Simulation summary

According to r2SCAN shifted to the HSE06 gap, Sr₂VP₃O₁₂ [C2/c] has a calculated onset above band gap of 0.10 eV, an onset of direct absorption at 10 per μm of 2.44 eV, a direct absorption at 589 nm of 0.00 per μm and an efficiency of an ideal solar cell 0.5 μm thick by direct absorption of 16.3 %.

According to DFT (r2SCAN), IrTa₂Ti [P4₂/mmc] has a states at the Fermi level of 0.56 per eV per atom.

At the DFT (r2SCAN) level, CrGdS₃ [Pnma] shows a mean Bader basin volume (Gd) of 16.0 Å³, a mean Bader basin volume (Cr) of 9.6 Å³ and a mean Bader basin volume (S) of 22.2 Å³.

According to DFT (r2SCAN), InZnAg₂Sr [Imm2] has a nearest neighbours (Ag–Zn) of 2.57 Å, a nearest neighbours (Zn–In) of 2.73 Å and a nearest neighbours (Sr–Ag) of 3.42 Å.

At the GW (G₀W₀@HSE06) level, In2SbAs [P-4m2] shows a calculated band gap of 0.22 eV. Measurements on InAs0.50Sb0.50 (alloy, zinc blende, F-43m) find a band gap of 0.11 eV (film, 5 K, magneto-infrared transmission).

At the r2SCAN+rVV10 level, Ce₆SbS₁₂ [R3̄] shows a calculated band gap with spin-orbit coupling of 0.00 eV.

At the hybrid DFT (HSE06) level, Y₅La₃O₁₂ [P1] shows a calculated band gap of 5.03 eV.

At the DFT (r2SCAN) level, Zn₈Pt₂Ir [Immm] shows an electrons per atom (filled shells, Ir 5d) of 8.6, a band centre from the Fermi level (filled shells, Ir 5d) of -2.76 eV, an electrons per atom (filled shells, Pt 5d) of 9.4, a band centre from the Fermi level (filled shells, Pt 5d) of -3.66 eV, an electrons per atom (filled shells, Zn 3d) of 10 and a band centre from the Fermi level (filled shells, Zn 3d) of -7.59 eV.

At the DFT (r2SCAN) level, SnCuRhTi [F4̄3m] (remark: elastically unstable) shows an elastic constant (C11) of 167 GPa, an elastic constant (C12) of 172 GPa and an elastic constant (C44) of 72.8 GPa.

At the r2SCAN+rVV10 level, Ag2InSbS4 [Pmn21] shows a mean Bader basin volume (Ag) of 21.5 Å³, a mean Bader basin volume (In) of 18.5 Å³, a mean Bader basin volume (Sb) of 23.6 Å³ and a mean Bader basin volume (S) of 26.4 Å³.

At the DFT (r2SCAN) level, Ca₆As₃O₂ [I4/mmm] shows a states at the Fermi level of 0.43 per eV per atom.

At the DFT (r2SCAN) level, MnVYGe₂ [I4̄m2] shows an interband ε2 (0.5 eV) of 34, an interband ε2 (0.75 eV) of 19, an interband ε2 (1 eV) of 18, an interband ε2 (1.25 eV) of 19, an interband ε2 (1.5 eV) of 17 and an interband ε2 (2 eV) of 19.

According to r2SCAN+rVV10, C₂₄H₂₈N₄O₄ [P1̄] has an electron density of states mass of 13 m_e, an effective density of conduction states at 300 K of 1.2e+21 per cm³, a distance to the next conduction band of 0.14 eV, a hole mass of 15 m_e, a hole density of states mass of 9.4 m_e and an effective density of valence states at 300 K of 7.2e+20 per cm³.

At the DFT (r2SCAN) level, EuPd3B [Pm-3m] shows a mean Bader charge (Eu) of 1.40 e, a mean Bader charge (Pd) of -0.45 e and a mean Bader charge (B) of -0.06 e.

At the DFT (r2SCAN) level, Al₂Ni₇Y₃ [R3̄m] shows a volume of 14.9 Å³/atom.

According to r2SCAN+rVV10, SnBaSb [P6̄m2] has a colour CIELAB (L*) of 71, a colour CIELAB (a*) of -1, a colour CIELAB (b*) of -4 and a colour CIELAB (C*) of 4.

At the DFT (r2SCAN) level, Ag₃PO₄ (silver(I) phosphate) [Pmn2₁] shows a shear modulus of 8.9 GPa, a Young's modulus of 25.7 GPa, a Poisson ratio of 0.44, a density of 6.18 g/cm³, a hydrostatic bulk modulus of 72.3 GPa and a universal anisotropy index of 5.1. Experimentally, Ag3PO4 (cubic, P-43n) has a density of 6.37 g/cm³ (298 K).

At the DFT (r2SCAN) level, IrNiLaGe₂ [P4/nmm] shows a mean Bader basin volume (La) of 20.2 Å³, a mean Bader basin volume (Ni) of 14.8 Å³, a mean Bader basin volume (Ir) of 20.6 Å³ and a mean Bader basin volume (Ge) of 16.4 Å³.

At the r2SCAN+rVV10 level, Al(SH)Se [Cm] shows a formation energy of -0.71 eV/atom.

According to r2SCAN+U, ZnNi2O4 [I41/amd] has a calculated least direct gap of 0.46 eV.

At the r2SCAN+rVV10 level, Y3ZrSb5 [P63/mcm] shows an interband ε2 (3 eV) of 17 and an interband ε2 (5 eV) of 9.6.

At the r2SCAN+rVV10 level, CsCe2S6 [Immm] shows a volume of 28.6 Å³/atom.

According to r2SCAN+rVV10, Ba₆AsP₂Cl₃ [C2/m] has a distance to the next valence band of 0.00 eV.

At the DFT (r2SCAN) level, Ga₂AgLa₈ [C2/m] shows a states at the Fermi level per eV per atom of its element (La 5d) of 0.88, a states at the Fermi level per eV per atom of its element (La 4f) of 0.11, a states at the Fermi level per eV per atom of its element (Ag 4d) of 0.062, a states at the Fermi level per eV per atom of its element (Ga 4s) of 0.026 and a states at the Fermi level per eV per atom of its element (Ga 4p) of 0.31.